First-principles data

At the r2SCAN+rVV10 level, NiCsSb3 (P63/mmc, hexagonal) shows a volume of 32.2 A^3/atom. At the r2SCAN+rVV10 level, Mg3SbAs (C2/m) shows a volume of 26.0 A^3/atom. According to r²SCAN, Ni2UGe2 (I4/mmm, tetragonal) has a volume of 16.1 A^3/atom. In experiments on Ni2UGe2 (I4/mmm), the volume is 15.96 Å³/atom (diffraction). At the r2SCAN+rVV10 level, ZnCuRbS2 (I-4m2, tetragonal) shows a volume of 20.5 A^3/atom. According to r2SCAN+D4, SBr2 (P31) has a volume of 32.3 A^3/atom. According to HSE, sulvanite-type Cu3TaS4 (P-43m) has a volume of 21.7 A^3/atom. At the r2SCAN+U level, VO2 (Cm) shows a volume of 9.8 A^3/atom. When VO2 (P21/c) is measured, the volume is 9.84 Å³/atom (diffraction). According to r²SCAN, LaCuP (P63/mmc) has a volume of 20.0 A^3/atom. At the r2SCAN+rVV10 level, Ba(OH)Br·2H2O (P4/nmm) shows a volume of 12.0 A^3/atom. In experiments on it, the volume is 12.17 Å³/atom (diffraction). According to GGA-PBE, Tl2ZrCl6 (Fm-3m) has a volume of 30.3 A^3/atom. At the r²SCAN level, TiNiPr2O6 (P21/c, monoclinic) shows a volume of 12.0 A^3/atom. According to r²SCAN, double perovskite WNiBa2O6 has a volume of 13.1 A^3/atom. When it is measured, the volume is 13.11 Å³/atom (diffraction). At the r²SCAN level, RhPtCa2O6 (P21/c, monoclinic) shows a volume of 11.2 A^3/atom. According to r2SCAN+rVV10, AcOI2 (C2/m, monoclinic) has a volume of 31.8 A^3/atom. According to GGA-PBE, Bi4Ti3Er (Fmmm, orthorhombic) has a volume of 23.7 A^3/atom. At the GGA-PBE level, Al2BeSe4 (I-4, tetragonal) shows a volume of 22.8 A^3/atom. According to r²SCAN, SiB4O5N2 (Imm2) has a volume of 7.3 A^3/atom. At the r2SCAN+U level, GaMnLa2O6 (C2/m, monoclinic) shows a volume of 12.1 A^3/atom. According to GGA-PBEsol, TcBaP (P4/nmm, tetragonal) has a volume of 26.7 A^3/atom. According to r²SCAN, CsRbO (Pnma) has a volume of 28.8 A^3/atom. According to r²SCAN, AuRb (Cmcm, orthorhombic) has a volume of 36.0 A^3/atom. In the lab, AuRb (Pm-3m) shows a volume of 34.41 Å³/atom (293 K, diffraction). According to HSEsol, ordered Mg0.5Cd0.25Zn0.25S (Pm, monoclinic) has a volume of 22.1 A^3/atom. According to r2SCAN+U+rVV10, FeSrO4 (I41/a, tetragonal) has a volume of 13.5 A^3/atom. At the r²SCAN level, Hg5Ba4O8I2 (C2/m, monoclinic) shows a volume of 24.7 A^3/atom.